First-principles data

Ir₂Si (space group P6₃/mmc)
functional: SevenNet-0 (machine-learned potential)
volume: 13.9 Å³ per atom

Sn3CdO4 (space group Cm)
functional: DFT (LDA)
electron effective mass: 0.38 electron masses

HfMoN₂ (space group P-3m1)
functional: WC
remark: doubtful
density of states within about 0.2 eV of the Fermi level: 0.254 states/eV per atom

In₄AlAs₅ (space group R3m)
functional: DFT-r2SCAN
hole mass (harmonic mean over directions): 0.080 m_e

In₃GaAs₄ (space group Pmm2), under biaxial strain of -1% in the (001) plane
functional: DFT-PBEsol
volume: 26.5 Å³ per atom

In6BAs7 (space group R3m)
functional: GFN1-xTB (tight binding)
volume: 25.9 Å³ per atom

L12 PdCu₃
functional: DFT-PBEsol
remark: doubtful
mean Fermi velocity: 6.226 10⁵ m/s

InGaAlP₃ (space group P3m1), P3m1 configuration 1 prior to optimization
functional: optB88-vdW
calculated smallest direct gap: 0.910 eV

MnFe₂Ni₉ (space group P-3m1), uniaxial [11-20] strain of +3%
functional: DFT-PBEsol
volume: 10.8 Å³ per atom

B20 MnSi (space group P213), -0.8% uniaxial strain along [111]
functional: DFT-PBEsol
volume: 11.1 Å³ per atom
expt.: unstrained MnSi (P213): volume = 11.82 Å³/atom (diffraction)

NbTaO4 (space group Pmn21)
functional: DFT-r2SCAN
formation energy: -2.83 eV per atom

La₃Pt₃As₄ (space group I-43d)
functional: AM05
calculated band gap: 0.00 eV

PtCd₂ (space group Fm-3m)
functional: DFT-PBE
density of states within about 0.2 eV of the Fermi level: 0.307 states/eV per atom
mean Fermi velocity: 10.57 10⁵ m/s
shear modulus (Hill average): 15.40 GPa
Young's modulus (Hill average): 43.48 GPa
elastic constant C11: 102.0 GPa
elastic constant C12: 71.37 GPa

WTi2SnS8 (space group C2/m), +1% uniaxial strain along [001]
functional: DFT-PBE
density of states within about 0.4 eV of the Fermi level: 0.386 states/eV per atom
energy relative to the unstrained cell: 0.323 meV/atom
uniaxial stress, positive in tension: 0.642 GPa

PtCuAl4 (space group Cmmm), at 3 GPa
functional: DFT-PBEsol
density of states within about 0.2 eV of the Fermi level: 0.327 states/eV per atom

AlB2-type VB₂, under biaxial strain of -1% in the (0001) plane
functional: BLYP
density of states within about 0.2 eV of the Fermi level: 0.466 states/eV per atom
mean Fermi velocity: 4.448 10⁵ m/s
energy relative to the unstrained cell: 3.426 meV/atom
mean in-plane stress, positive in tension: -6.855 GPa